First-principles data

With PBEsol, we obtain for neutral Ge on the Pd site in CaCoGe2Pd (space group I-4m2, #119) (supercell size: 25 atoms) a mean radial displacement of the defect's first coordination shell (positive outward) of 0.038 Å and a maximum atomic displacement in the host lattice of 0.043 Å.
With HSE06, we obtain for CdHg2Te3 (space group F222, #22) (remark: doubtful: it includes the strain energy of another functional's geometry) a heat of formation of -0.07 eV per atom.
With revTPSS, we obtain for a neutral K vacancy in KBe4As3 (space group P4/mmm) (32-atom cell) (remark: doubtful) a total spin moment ms of the cell of 0.333 Bohr magnetons and a max. atomic spin moment ms of 0.019 Bohr magnetons.
With LDA, we obtain for a (001)-oriented Al2GeLa8 surface (space group C2/m, #12) (20.1 Å thick) (remark: doubtful: it includes the strain energy of another functional's geometry) a specific surface energy of 1.01 J m⁻².
With optB88-vdW, we obtain for a Mo-for-W substitution (site 4 of 4) in AlN6NbW4 (space group P3m1, #156) (with 25% molybdenum) a DOS within ~0.4 eV of EF of 0.619 states/eV per atom.
With HISS, we obtain for the (110) surface of Ba5Ga2Bi5 (space group C2/m) (4.5 Å film) (remark: doubtful: it includes the strain energy of another functional's geometry) a specific surface energy of 0.52 J m⁻².
With r²SCAN, we obtain for a (100)-oriented Mo5Ta3 surface (space group I4mm, #107) (9.0 Å thick) a specific surface energy of 2.95 J m⁻².
With SOGGA, we obtain for a Zn-for-Ga substitution (4-fold site) in Ga3Pt4SiSr2 (space group C222, #21) (on 1 of 9 sublattice sites) a DOS within ~0.4 eV of EF of 0.443 states/eV per atom.
With SOGGA, we obtain for BHO4Zn2 (space group P21, #4) (remark: doubtful: it includes the strain energy of another functional's geometry) a heat of formation of -1.69 eV per atom. In the lab, it shows a formation enthalpy of -3030 kJ/mol for Zn4B2H2O8 (powder, solution calorimetry in hydrochloric acid).
Calculations on a neutral H interstitial in Cs2TiP2 (space group Ibam) (30-atom cell, from the pure elements) with r2SCAN+D3(BJ)-ATM yield an energy of formation of 0.45 eV.
With TASK, we obtain for the (110) surface of Mo2RhNi (space group Pmmm) (6.6 Å film) a work function φ of 4.53 eV.
With HSE06, we obtain for the neutral O self-interstitial in ORbTl (space group C2/m, #12) (supercell size: 36 atoms) a calculated widest gap in the density of states around EF of 2.092 eV and a calculated electronic gap between occupied and empty levels of 2.092 eV.
Calculations on Ga substituting for B (site 2 of 2) in Al2B3N5 (space group Imm2) (1 in 15) with mBEEF (remark: doubtful: it includes the strain energy of another functional's geometry) yield a substitution energy of 1.54 eV.
With LDA, we obtain for a (101)-oriented CoCr2 surface (space group I4/mmm, #139) (9.4 Å thick) a work function φ of 4.84 eV.
Calculations on a neutral missing Al atom (site 3 of 5) in Al8CoTi3 (space group P2/m, #10) (supercell size: 24 atoms) with r²SCAN yield a mean radial displacement of the defect's first coordination shell (positive outward) of -0.026 Å and a maximum atomic displacement in the host lattice of 0.109 Å.
Calculations on the neutral S self-interstitial in AlRbS2 (space group C2, #5) (32-atom cell, μi = μi(pure element)) with r²SCAN (remark: doubtful: it includes the strain energy of another functional's geometry) yield an energy of formation of 0.08 eV.
Calculations on Cd substituting for Si (site 2 of 2) in SiO2 (space group Ibam) (16.7% Cd) with TASK yield a total spin moment ms of the cell of 2 Bohr magnetons and a max. atomic spin moment ms of 0.603 Bohr magnetons.
With r2SCAN+rVV10, we obtain for MgTi5 (space group P-6m2, #187) a calculated Eg of 0.00 eV.
Calculations on substitutional Zr (16-fold site) in Ta (space group P63/mmc, #194) (on 1 of 36 sublattice sites) with r²SCAN yield a DOS within ~0.4 eV of EF of 0.800 states/eV per atom.
Calculations on VSe5 (space group Cmcm) with HSE12s yield a magnetic moment per atom of 0.17 μ_B/atom.
With HSE06, we obtain for β-Nb2C (space group P-31m) a DOS within ~0.4 eV of EF of 0.346 states/eV per atom.
Calculations on a Ga-for-Zn substitution in Cd2Se3TeZn2 (space group C2, #5) (with 25% gallium) with HSE06 yield a calculated widest gap in the density of states around EF of 1.164 eV and a calculated electronic gap between occupied and empty levels of 0.000 eV.
Calculations on a (10-10)-oriented CuPt3Y2 surface (space group P63/mmc, #194) (9.4 Å thick) with optB88-vdW (remark: doubtful: it includes the strain energy of another functional's geometry) yield a specific surface energy of 1.75 J m⁻².
With TASK, we obtain for a neutral H interstitial in CdCrF6 (space group R-3) (32-atom cell) a total spin moment ms of the cell of 9 Bohr magnetons and a max. atomic spin moment ms of 2.498 Bohr magnetons.